Zr3Au5 intermetallic (space group P4/mmm) by LDA (remark: doubtful: it includes the strain energy of another functional's geometry) => E_f -0.6 eV per atom
SiSe (space group F-43m) by LDA => density of electronic states g(E) within roughly 0.2 eV on either side of the Fermi level 0.433 states/eV per atom, mean carrier speed at the Fermi energy 6.375 10⁵ m/s, ΔE (vs. Cmc21 phase) 680.4 meV atom⁻¹
V2MoIr9 intermetallic (space group P4/mmm) by PBEsol+DMFT => largest local d moment surviving at long times in the paramagnet 0.217 μ_B, max. instantaneous d moment 1.827 μ_B, quasiparticle mass enhancement 1/Z 1.123
Np2Rh2Al (space group P4/mbm) by PET-OMat-S (machine-learned potential) => volume per atom 20 A^3/atom
C6H6BIO2 (space group P-1), P = 1 GPa by rVV10 (remark: doubtful) => mh* (harmonic average over directions) 2.773 m₀
TiRhCoCd (space group F-43m) by r2SCAN => stiffness matrix element C44 78.22 GPa, ν (Hill average) 0.338, polycrystalline longitudinal elastic wave velocity vl 5.432 km s⁻¹, speed of sound (shear waves, polycrystal) 2.690 km s⁻¹, Debye temperature ΘD from the average sound velocity 369.5 K
Ni7Cu3 intermetallic (space group C2/m) by MACE-MPA-0 (machine-learned potential) => VRH shear modulus G 77.09 GPa, Young's modulus (Voigt–Reuss–Hill average) 201.5 GPa, ν (Hill average) 0.307, polycrystalline longitudinal elastic wave velocity vl 5.579 km s⁻¹, speed of sound (shear waves, polycrystal) 2.944 km s⁻¹, Debye temperature ΘD from the average sound velocity 437.6 K
V2Fe2PtNi3 intermetallic (space group I4mm) by r2SCAN => speed of sound (shear waves, polycrystal) 2.979 km s⁻¹, Debye temperature ΘD from the average sound velocity 432.4 K
B5Al3PSb7 (space group Pmm2), -1.6% axial strain in the [100] direction by r2SCAN => distance from phosphorus to the furthest atom in its first coordination sphere 2.027 angstrom, mean lateral strain ε_lat 0.332 %
titanium cobalt silicide TiCoSi (space group Pnma), +1% axial strain in the [100] direction by r2SCAN => distance from titanium to the furthest atom in its first coordination sphere 3.218 angstrom, mean lateral strain ε_lat -0.250 %
strontium magnesium iron oxide Sr3MgFe2O9 (space group P-3m1), ε_biax = -4.5% in the (0001) plane by SOGGA11 => mh* (harmonic average over directions) 1.264 m₀, maximum atom-resolved spin moment 2.127 μ_B
GeAt2 (space group P63mc) by r2SCAN+rVV10 => a-axis length 4.313 angstrom, c-axis length 14.14 angstrom, density 7.181 g/cc, mean nearest-neighbour (NN) spacing 3.082 angstrom
barium bismuth bromide Ba2BiBr (space group R-3m) by TASK => computed energy gap 2.0 eV
potassium tantalum niobium oxide K2TaNbO6 (space group Fm-3m) by RPA@r2SCAN => ΔE (vs. Cm phase) 4.24 meV atom⁻¹
BiSc2SbS6 (space group Cm) by rVV10 => volume per atom 24 A^3/atom
TaCo (space group Immm) by LDA (VWN) => density of electronic states g(E) within roughly 0.2 eV on either side of the Fermi level 0.874 states/eV per atom
zinc titanium bromide ZnTiBr6 (space group R-3) by LDA (remark: doubtful: it includes the strain energy of another functional's geometry) => E_f -1.3 eV per atom
Pd5Cu (space group Cmmm), +1.5% biaxial strain in the (001) plane by LDA => computed energy gap 0.0 eV
carbon diselenide (space group P42/mnm) by v2-sregTM => computed energy gap 2.5 eV
Ni3Li (space group I4/mmm) by LDA => net magnetic moment μ 0.3 Bohr magnetons per atom
NaNbO3 (space group P4mm) by HSE06 => a-axis length 3.901 angstrom, c-axis length 4.053 angstrom, density 4.412 g/cc, mean nearest-neighbour (NN) spacing 2.021 angstrom; vs experimental value: NaNbO3 (orthorhombic, Pbcm): density 4.55 g/cm³
C4H20Cl6Ir2O6 (space group P-1), ε_biax = +1.6% in the (001) plane by HSE06+D3(BJ) (remark: doubtful) => CBM effective mass 3.78 m₀
zirconium nickel germanide ZrNiGe4 (space group P4/mmm), ε_biax = +2% in the (001) plane by AM05 => density of electronic states g(E) within roughly 0.2 eV on either side of the Fermi level 0.443 states/eV per atom
NaCl-type stannous sulfide, P = 3 GPa by LC-ωPBE => volume per atom 23 A^3/atom; vs experimental value: SnS (Fm-3m) at ambient pressure: volume 24.39 Å³/atom (diffraction)
lead zirconium tin oxide Pb2ZrSnO6 (space group Pmm2) by WC (remark: doubtful) => mh* (harmonic average over directions) 1.754 m₀
In4N2PAs (space group Pmm2), P = 3 GPa by rMS-RPBEl => volume per atom 21 A^3/atom
AlB2-type vanadium diboride by PBEsol => density of electronic states g(E) within roughly 0.4 eV on either side of the Fermi level 0.388 states/eV per atom
carbon ditelluride (space group Cmce), P = 2 GPa by HISS (remark: doubtful: it includes the strain energy of another functional's geometry) => enthalpy relative to the P42/mnm phase -35.40 meV atom⁻¹
FeNi4 intermetallic (space group I4/m) by r2SCAN => density of electronic states g(E) within roughly 0.2 eV on either side of the Fermi level 1.019 states/eV per atom, spin polarization P close to the Fermi level -73.09 %, maximum atom-resolved spin moment 3.120 μ_B, atomic orbital magnetic moment (most magnetic element) 0.046 μ_B
TiNb3S4Se4 (space group P3m1), at 3 GPa by r2SCAN+D3(BJ) => ΔV/V -5.799 %
CrPt4Pd3 intermetallic (space group I4/mmm) by PBEsol => volume per atom 14 A^3/atom
RhCu5 (space group P-3m1) by MACE-MPA-0 (machine-learned potential) => VRH shear modulus G 57.09 GPa, Young's modulus (Voigt–Reuss–Hill average) 151.5 GPa, stiffness matrix element C11 245.7 GPa, stiffness matrix element C12 110.8 GPa, stiffness matrix element C13 86.27 GPa, stiffness matrix element C33 254.0 GPa